Simulation summary

formula, space group, case, functional, remark, result
TaMg₂La₂Sr₂SbO₁₂, P2₁, ion: Mn4+, "a hybrid's calculation of manganese's light (HSE06 ΔSCF on r2SCAN+U's structure, scaled to measurement)", -, photon energy of the ²E_g → ⁴A_2g line of tetravalent manganese 1.78 eV
TiO(NO3)2, I212121, -, r2SCAN+U+rVV10, -, total magnetic moment per atom 0.00 μB per atom
Sc6O5F8, Cm, (20-1) surface, r2SCAN+rVV10, -, γ_surf 0.62 J/m2
Pd₆HfY(0001) slab, R-3m, -, r2SCAN, -, work function Φ 4.07 eV
BiRuS, Pc, (010) surface, r2SCAN, -, ionisation energy 4.35 eV
Zn₂Pt₂ScBa₃O₃, P4/nmm, -, r2SCAN, -, "surface energy for the energetically favored orientation and termination 0.19 J/m2; Φ (lowest-energy face, lowest-energy termination) 1.99 eV"
PdRhLaSi₂, I-4m2, -, r2SCAN, -, bulk modulus B_0 127 GPa
beryllium silicon nitride, Pca2₁, -, "a calculation of effective masses (r2SCAN on HSE06's structure, without spin-orbit coupling)", -, splitting between the top two valence bands at the VBM 0.02 eV
Zn₂BiLi₃O₆(110) slab, C2/m, -, r2SCAN, -, γ_surf 0.89 J/m2
TbCsBr₄, P-1, -, HSE06, 4f levels left out, computed lowest direct bandgap 4.94 eV
Ta₂PbPS₂(0001) slab, P-6m2, slab: large, r2SCAN, -, r²SCAN adsorption energy of O 1.07 eV
Sn₂ThO₄, I4/mmm, -, r2SCAN+rVV10, -, bulk modulus B_0 64 GPa
V₁₁S₂₁, R-3, -, r2SCAN, the magnetic order is undecided, total magnetic moment per atom 0.34 μB per atom
rhombohedral gallium trifluoride(01-12) slab, -, -, r2SCAN+rVV10, -, γ_surf 0.99 J/m2
Cu₃V₃Li, Cmmm, -, r2SCAN, -, volume per atom 12.7 Å3/atom
Al₆Mg₉Na₈SiP₁₆, P1, -, r2SCAN, -, ρ 2.17 g/cm3; cohesive energy 3.37 eV per atom
Nb₇GaO₁₂, P1, -, r2SCAN, -, volume per atom 11.3 Å3/atom
TiMnN₂, Pna2₁, -, HSE06, -, computed lowest direct bandgap 2.89 eV; ρ 4.37 g/cm3; formation energy with respect to competing phases -46 meV/atom
Ca4Ti3O10, Pmc21, (110) surface, r2SCAN, -, γ_surf 1.10 J/m2
Sc₈CaSiS₁₀, P1, -, r2SCAN, -, formation energy from the elements -2.06 eV per atom
K₆HgPtH₂S₄O₁₂Cl₄, P1, -, r2SCAN, -, ρ 3.17 g/cm3; cohesive energy 3.78 eV per atom
PdIrAs₄, P2₁/c, -, r2SCAN+rVV10, -, bulk modulus B_0 145 GPa
BiNi₂V(001) slab, P4/nmm, slab: large, RPBE, -, DFT-RPBE adsorption energy E_ads of H -0.02 eV; adsorption energy of OH calculated with the RPBE functional 1.02 eV; RPBE adsorption energy of H relative to that of OH -1.04 eV
Ni₄LiO₈, C2/m, -, "a learned potential, on slabs that it relaxed and DFT didn't", -, "Wulff-averaged surface energy from slabs optimized by a machine learning interatomic potential without DFT relaxation 0.83 J/m2; percentage area of the dominant form in the equilibrium habit, from slabs optimised with a machine-learned interatomic potential and not DFT 54 %; flatness of the Wulff polyhedron based on surface slabs relaxed only with a machine-learned force field 3.36; elongation of the Wulff construction from slabs optimized with a machine learning interatomic potential but not with DFT 1.02; equilibrium morphology sphericity (slabs optimised by ML potential, not by DFT) 0.72"